Calculated properties

At the DFT (PBE) level, a bismuth dopant on a vanadium site (Bi<sub>V</sub>) (site 2 of 2) in trigonal C<sub>2</sub>SiV [P3m1] (Bi doping level: 12.5%) shows a density of states within about 0.4 eV of the Fermi energy of 0.411 states/eV per atom.
According to r2SCAN meta-GGA, Ge substituting for Al (next to 5 Al and 1 As) in Al6As [R-3m] (8.33% Ge) has a lattice parameter a of 8.172 angstrom, a lattice parameter c of 18.19 angstrom, an average distance from the impurity site to the 6 nearest atoms of 2.610 angstrom and a volume change per atom of 0.882 %.
At the DFT (PBE) level, monoclinic C<sub>7</sub>Mo<sub>2</sub>W<sub>5</sub> [Cm] shows a density of states within about 0.4 eV of the Fermi energy of 0.178 states/eV per atom.
At the WC level, the (11-20) surface of theta-TaN [P-6m2] (7.3 Å film) shows a work function φ of 4.5 eV. Measurements on TaN (phase not stated) find a work function of 4.3 eV (film, approximate, gate metal).
At the DFT (PBEsol) level, cubic ordered Al<sub>0.25</sub>Ga<sub>0.75</sub>N [P-43m] shows a shear modulus (VRH average) of 108.9 GPa, a Young's modulus E in the Hill approximation of 274.6 GPa, an energy relative to the composition-weighted average of GaN and AlN in their F-43m forms of 1.432 meV/atom, a Poisson's ratio (Hill) of 0.261, an empirical-model Hv of 16.44 GPa and an isotropic aggregate V<sub>P</sub> of 7.862 km/s.
According to DFT-LDA, a gallium dopant on a zinc site (GaZn) (site 5 of 6) in trigonal SeTe<sub>2</sub>Zn<sub>3</sub> [P3m1] (Ga doping level: 5.56%) (remark: doubtful) has a M<sub>tot</sub> per cell of 0.370 μB and a maximum local spin moment of 0.101 μB.
According to DFT-LDA, an atomically thin sheet of monoclinic PtS<sub>2</sub>Se<sub>2</sub>Sn [P2/m] (layer count 1) (remark: doubtful: it includes the strain energy of another functional's geometry) has an E<sub>f</sub> of -0.4 eV per atom.
At the DFT-LDA level, a neutral Zr-on-Hf antisite in HfZrO4 [Pc] (24-atom cell, from the pure elements) (remark: doubtful: it includes the strain energy of another functional's geometry) shows a formation energy of 0.3 eV.
At the r2SCAN meta-GGA level, the (11-20) surface of AgAlS2 [P3m1] (12.2 Å film) shows a calculated direct band gap of 1.966 eV. When bulk AgAlS2 (I-42d) is measured, the band gap is 3.13 eV (single crystal, room-temperature gap).
According to LAK, a neutral vacant nitrogen site (VN) (site 6 of 8) in monoclinic ordered Ge<sub>2.5</sub>Si<sub>0.5</sub>N<sub>4</sub> [Pm] (periodic cell with 28 atoms) (remark: doubtful) has a M<sub>tot</sub> per cell of 0.475 μB and a maximum local spin moment of 0.115 μB.
At the PET-MAD-S 1.6 (machine-learned potential) level, Au2CuSn3 [P-3m1] shows a shear modulus (VRH average) of 23.36 GPa, a Young's modulus E in the Hill approximation of 63.93 GPa, an elastic stiffness c11 of 107.2 GPa, an elastic stiffness c12 of 73.14 GPa, an elastic stiffness c13 of 55.56 GPa and an elastic stiffness c33 of 148.2 GPa.
At the PW91 level, the (0001) facet of hexagonal Pd<sub>3</sub>Zn [P6<sub>3</sub>/mmc] (thickness t = 9.0 Å) shows a work function φ of 4.9 eV.